DFT results

At the r2SCAN level, a (1 1 1)-oriented MgFePt6 surface (space group No. 225) shows a surface energy of 1.8 J/m2.
According to r2SCAN, NiBe4Zn (space group F-43m) has a bulk modulus of 148 GPa.
According to r²SCAN+rVV10, a (0 0 1)-oriented Hg2P2O7·2H2O surface (space group No. 2) has a surface energy of 0.5 J/m2.
At the HSE06 level, AgMnF6 (space group No. 2) shows a formation energy of -2.0 eV/atom.
At the r2SCAN level, Gd2MoO6 (space group No. 15) shows a volume of 13 Å³/atom.
According to r2SCAN, barium zinc fluoride (BaZnF4) (space group No. 36) has a density of 5.21 g/cm³, an energy above competing phases of 2 meV/atom and a cohesive energy of 4.58 eV/atom.
According to r2SCAN, mercuric molybdate (HgMoO4) (space group No. 88) has a volume of 13 Å³/atom. When HgMoO4 (C2/c) is measured, the volume is 13.58 Å³/atom (diffraction).
According to r2SCAN, a (0 0 1)-oriented Li2SrSiS4 surface (space group No. 121) has a surface energy of 0.6 J/m2.